Calculated properties

CoLiNa2H6 (11-20) surface in P-3m1, trigonal, 7.5 Å thin film by HISS -> theoretical band gap 4.43 eV
Sb4SeS2Te3 in Cm, monoclinic by HSE06+D3(BJ) -> theoretical band gap 0.64 eV
WCr, (001) film, about 12 Å thick by HSE06 -> theoretical band gap 0.00 eV
Cs2AgNbS4 in Fddd by HSE06 -> theoretical band gap 3.25 eV
Mg2BaTe2S in Imm2, orthorhombic by RS-DDH -> theoretical band gap 2.04 eV
sodium perrhenate (001) surface in I41/a, tetragonal, 5.8 Å thin film by HSE06@PBE -> theoretical band gap 5.42 eV
In4PdPt2, (10-11) slab, film thickness ~7 Å, plane indexed on the ordered lattice by r2SCAN -> theoretical band gap 0.00 eV
In2BaO4 in R-3m, rhombohedral by r2SCAN -> theoretical band gap 1.39 eV; vs observed: In2BaO4 (monoclinic, P21/c): band gap = 2.8 eV (powder, diffuse reflectance)